Calculated properties

Na substituting for Ca in CaHgGeSb2 (P-6m2) (1 in 6) was studied in r2SCAN meta-GGA, where its lattice parameter along the a axis equals 4.540 Å, its unit-cell parameter c equals 17.23 Å, its average of the 12 shortest interatomic distances from the doping site equals 3.634 Å and its lattice volume change on a per-atom basis equals 0.103 %. A gold dopant on a nickel site (site 2 of 3) in PtNi3Si4 (Pm, No. 6) (8.33% Au) was studied in r2SCAN meta-GGA, where its lattice parameter along the a axis equals 5.265 Å, its unit-cell parameter b equals 3.443 Å, its unit-cell parameter c equals 5.749 Å, its average of the 10 shortest interatomic distances from the doping site equals 2.644 Å and its lattice volume change on a per-atom basis equals 2.353 %. Within GGA-PBE, ordered Ga0.5Al0.5Sb0.5As0.5 (R3m, No. 160) is found to have a lattice parameter along the a axis of 4.242 Å, a unit-cell parameter c of 20.62 Å, a volumetric mass density of 4.549 g/cc, a mean distance to the closest neighbouring atom of 2.543 Å, an avg. distance from Sb to its 4 NNs of 2.645 Å and an avg. distance from As to its 4 NNs of 2.540 Å. Within GGA-PBEsol, a bismuth dopant on a tellurium site in ordered HgS0.8Te0.2 (I-4m2, No. 119) (1 in 5) is found to have a lattice parameter along the a axis of 4.231 Å, a unit-cell parameter c of 30.45 Å, an average of the 4 shortest interatomic distances from the doping site of 2.806 Å and a lattice volume change on a per-atom basis of 0.249 %. Within GGA-PBEsol, TaNbTe8 (P422) is found to have a lattice parameter along the a axis of 6.476 Å and a unit-cell parameter c of 6.772 Å. Within GGA-PBEsol, a silicon dopant on an antimony site in In3PAsSb (Imm2, No. 44) (1 in 5) is found to have a lattice parameter along the a axis of 4.331 Å, a unit-cell parameter b of 4.303 Å, a unit-cell parameter c of 18.47 Å, an average of the 4 shortest interatomic distances from the doping site of 2.559 Å and a lattice volume change on a per-atom basis of -2.122 %. Within rVV10, SnGe2Sb2Te6 (Cm, No. 8) is found to have a lattice parameter along the a axis of 7.544 Å, a unit-cell parameter b of 4.358 Å and a unit-cell parameter c of 21.95 Å. Within DFT-LDA, SnSi5 (C2/m, No. 12) is found to have a lattice parameter along the a axis of 13.11 Å, a unit-cell parameter b of 3.944 Å and a unit-cell parameter c of 11.20 Å. Co substituting for Os in A15 Mo3Os (Pm-3n) (1 in 8) was studied in r2SCAN meta-GGA, where its lattice parameter along the a axis equals 4.964 Å, its average of the 12 shortest interatomic distances from the doping site equals 2.742 Å and its lattice volume change on a per-atom basis equals -0.643 %. An antimony dopant on a sulfur site in cubic ZrOS (1 in 8) was studied in GGA-PBEsol, where its lattice parameter along the a axis equals 5.721 Å, its average of the 11 shortest interatomic distances from the doping site equals 3.039 Å and its lattice volume change on a per-atom basis equals 2.277 %. Cu2ScGaO4 (P-3m1) was studied in GGA-PBE, where its lattice parameter along the a axis equals 3.134 Å and its unit-cell parameter c equals 11.50 Å. Within GGA-PBE, a manganese dopant on a zinc site (site 2 of 3) in ordered Mg0.25Zn0.75O (Cm, No. 8) (1 in 12) is found to have a lattice parameter along the a axis of 11.99 Å, a unit-cell parameter b of 3.297 Å, a unit-cell parameter c of 5.685 Å, an average of the 4 shortest interatomic distances from the doping site of 2.040 Å and a lattice volume change on a per-atom basis of 0.567 %. Within r²SCAN+D3(BJ), ordered In0.5Ga0.5S0.5Se0.5 (R3m, No. 160) is found to have a lattice parameter along the a axis of 3.798 Å, a unit-cell parameter c of 48.56 Å, a volumetric mass density of 4.854 g/cc, a mean distance to the closest neighbouring atom of 2.493 Å and a mean layer spacing of 8.093 Å. An iodine dopant on a selenium site in a sheet of GeSb2SeTe3 (1 in 4) was studied in GGA-PBEsol, where its lattice parameter along the a axis equals 4.204 Å, its vertical height h between the lowest and highest atoms equals 10.85 Å, its average of the 3 shortest interatomic distances from the doping site equals 3.027 Å and its areal strain based on area per atom equals 3.783 %. A nanosheet of SbTaSe4 was studied in GGA-PBEsol, where its lattice parameter along the a axis equals 3.518 Å, its unit-cell parameter b equals 6.614 Å, its mean distance to the closest neighbouring atom equals 2.611 Å, its vertical height h between the lowest and highest atoms equals 3.383 Å and its avg. distance from Sb to its 6 NNs equals 2.837 Å. Within GGA-PBE, a niobium dopant on a titanium site in ordered Zr0.5Ti0.5O2 (Pmn21, No. 31) (1 in 4) is found to have a lattice parameter along the a axis of 3.963 Å, a unit-cell parameter b of 6.307 Å, a unit-cell parameter c of 9.405 Å, an average of the 5 shortest interatomic distances from the doping site of 1.959 Å and a lattice volume change on a per-atom basis of 1.724 %. Within GGA-PBEsol, CSi7 (Cm, No. 8) is found to have a lattice parameter along the a axis of 12.13 Å, a unit-cell parameter b of 3.628 Å, a unit-cell parameter c of 6.343 Å, a volumetric mass density of 2.521 g/cc, a mean distance to the closest neighbouring atom of 2.129 Å and a conventional unit-cell parameter β of 100.1 degrees. BiSbTe3 (C2/m, No. 12) was studied in PBE+D3(BJ), where its lattice parameter along the a axis equals 20.16 Å, its unit-cell parameter b equals 4.320 Å, its unit-cell parameter c equals 7.497 Å, its volumetric mass density equals 7.314 g/cc, its mean distance to the closest neighbouring atom equals 3.043 Å and its conventional unit-cell parameter β equals 97.04 degrees. A chlorine dopant on a sulfur site in 3R-Nb2CS2 (1 in 14) was studied in r²SCAN+D3(BJ), where its lattice parameter along the a axis equals 3.284 Å, its unit-cell parameter c equals 25.48 Å, its average of the 3 shortest interatomic distances from the doping site equals 2.604 Å and its lattice volume change on a per-atom basis equals 0.491 %. Within rev-vdW-DF2, a chromium dopant on a molybdenum site in MoSeTe (P63mc, No. 186) (12.5% Cr) (remark: doubtful) is found to have a lattice parameter along the a axis of 3.411 Å, a unit-cell parameter c of 13.46 Å, an average of the 6 shortest interatomic distances from the doping site of 2.565 Å and a lattice volume change on a per-atom basis of -0.791 %. Within GGA-PBEsol, MnN2O6 (Pa-3, No. 205) is found to have a lattice parameter along the a axis of 7.642 Å. As measured, MnN2O6 (Pa-3) has a = 7.527 Å (diffraction). Within PBE+D3(BJ), TaMo2ReS8 (Imm2) is found to have a lattice parameter along the a axis of 3.164 Å, a unit-cell parameter b of 24.21 Å and a unit-cell parameter c of 5.479 Å. Within GGA-PBE, ordered In0.375Ga0.375Al0.25As (P3m1, No. 156) is found to have a lattice parameter along the a axis of 4.167 Å and a unit-cell parameter c of 27.53 Å. Within GGA-PBE, omega-Zr is found to have a lattice parameter along the a axis of 5.042 Å and a unit-cell parameter c of 3.148 Å. As measured, it has a = 5.04, c = 3.132 Å (synchrotron X-ray diffraction). Within GGA-PBEsol, ordered Ga0.8Al0.2Sb (R3m, No. 160) is found to have a lattice parameter along the a axis of 4.330 Å, a unit-cell parameter c of 52.96 Å, a volumetric mass density of 5.300 g/cc, a mean distance to the closest neighbouring atom of 2.648 Å and a shortest interatomic distance of 2.644 Å. Te substituting for Bi in Ca4Bi2O (I4/mmm) (10% Te) was studied in GGA-PBEsol, where its lattice parameter along the a axis equals 4.681 Å, its unit-cell parameter c equals 16.43 Å, its average of the 9 shortest interatomic distances from the doping site equals 3.330 Å and its lattice volume change on a per-atom basis equals -0.105 %. A carbon dopant on a nitrogen site in ordered Al0.75In0.25N (P-43m, No. 215) (1 in 16) was studied in GGA-PBEsol, where its lattice parameter along the a axis equals 4.540 Å, its average of the 4 shortest interatomic distances from the doping site equals 2.024 Å and its lattice volume change on a per-atom basis equals 0.947 %. Ga substituting for Mg in MgHgS2 (R3m) (1 in 7) was studied in DFT-LDA, where its lattice parameter along the a axis equals 4.078 Å and its lattice volume change on a per-atom basis equals 0.557 %. K2PdCl6 (Fm-3m, No. 225) was studied in GGA-PBE, where its lattice parameter along the a axis equals 9.955 Å. In experiments on it, a = 9.74 Å (K2PtCl6 type). Within GGA-PBE, CSi4 (C2/m, No. 12) is found to have a lattice parameter along the a axis of 6.989 Å, a unit-cell parameter b of 2.577 Å, a unit-cell parameter c of 16.18 Å, a volumetric mass density of 2.893 g/cc, a mean distance to the closest neighbouring atom of 2.144 Å and a conventional unit-cell parameter β of 101.5 degrees. Ga2AlSb3 (C2221, No. 20) was studied in GGA-PBEsol, where its lattice parameter along the a axis equals 6.127 Å, its unit-cell parameter b equals 18.38 Å, its unit-cell parameter c equals 6.127 Å, its volumetric mass density equals 5.118 g/cc, its mean distance to the closest neighbouring atom equals 2.649 Å and its shortest interatomic distance equals 2.645 Å. A nitrogen dopant on an oxygen site (site 3 of 4) in ScInSi2O7 (C2, No. 5) (1 in 21) was studied in GGA-PBEsol, where its lattice parameter along the a axis equals 6.581 Å, its unit-cell parameter b equals 8.578 Å, its unit-cell parameter c equals 4.730 Å, its average of the 2 shortest interatomic distances from the doping site equals 1.681 Å and its lattice volume change on a per-atom basis equals 0.619 %.